compound & space group & case & functional & remark & result & experiment \\
\hline
Bi₂OS₂ & #129 & substitutional antimony on the bismuth site (4-fold site), 25% Sb doping & DD-RSH-CAM & doubtful & computed max. energy gap near E_F 1.004 eV; computed energy of the lowest unoccupied state relative to the highest occupied state 1.004 eV & Bi2OS2 (P4/nmm): optical gap 0.99 eV (from a Tauc plot that assumes a direct transition, at an unstated temperature, by diffuse reflectance, on a powder) \\
ordered CdSe₀.₅Te₀.₅ & #6 & neutral tellurium vacancy (site 1 of 3), supercell of 24 atoms & GGA-PBEsol & - & computed max. energy gap near E_F 0.800 eV; computed energy of the lowest unoccupied state relative to the highest occupied state 0.800 eV & - \\
ordered In₀.₂₅Al₀.₇₅P & #8 & neutral interstitial indium, supercell of 48 atoms & optB86b-vdW & - & computed max. energy gap near E_F 1.035 eV; computed energy of the lowest unoccupied state relative to the highest occupied state 0.000 eV & - \\
elpasolite-type K₂LiFeF₆ & - & substitutional bromine on the fluorine site, 1/24 substitution & DD-r2SCANH & - & computed max. energy gap near E_F 7.687 eV; computed energy of the lowest unoccupied state relative to the highest occupied state 7.687 eV; net spin magnetic moment per cell 20 μB; maximum local spin moment 4.400 μB & - \\
cadmium mercury zinc sulfide (CdHgZn₂S₄) & #82 & neutral mercury antisite on the cadmium site, supercell of 32 atoms & DD-PBE0 & - & computed max. energy gap near E_F 1.800 eV; computed energy of the lowest unoccupied state relative to the highest occupied state 1.800 eV & - \\
Cu3PSe4 & Pmn21 & Sn substituting for Cu (site 1 of 2), 1 in 12 & HSE06 & - & computed max. energy gap near E_F 0.797 eV; computed energy of the lowest unoccupied state relative to the highest occupied state 0.000 eV & Cu3PSe4 (Pmn21): optical gap 1.4 eV (at room temperature, by diffuse reflectance, on a powder) \\
beryllium zinc selenide (BeZn₃Se₄) & #215 & - & DD-r2SCANH & - & computed max. energy gap near E_F 3.460 eV; computed energy of the lowest unoccupied state relative to the highest occupied state 3.460 eV & - \\
GaSeS & #1 & substitutional arsenic on the selenium site (3-fold site), 25% As doping & r²SCAN & - & computed max. energy gap near E_F 0.814 eV; computed energy of the lowest unoccupied state relative to the highest occupied state 0.000 eV & - \\
Ga₃Al₂P₂As₃ & #8 & substitutional tellurium on the phosphorus site (site 1 of 2), 1/6 substitution & LDA & - & computed max. energy gap near E_F 1.137 eV; computed energy of the lowest unoccupied state relative to the highest occupied state 0.000 eV & - \\
CdZnO2 & P-4m2 & neutral Cd-on-Zn antisite, 32-atom cell & rMGGAC & - & computed max. energy gap near E_F 0.441 eV; computed energy of the lowest unoccupied state relative to the highest occupied state 0.441 eV & - \\
In₃Ga₃B₂As₈ & #6 & substitutional aluminum on the indium site (site 2 of 3), 1/6 substitution & HSE06 & - & computed max. energy gap near E_F 0.597 eV; computed energy of the lowest unoccupied state relative to the highest occupied state 0.597 eV & - \\
ordered GaP₀.₅As₀.₅ & #26 & - & DD-RSH-CAM+SOC & - & computed max. energy gap near E_F 1.808 eV; computed energy of the lowest unoccupied state relative to the highest occupied state 1.808 eV & GaP0.5As0.5 (alloy, F-43m): band gap 2.0 eV (300 K) \\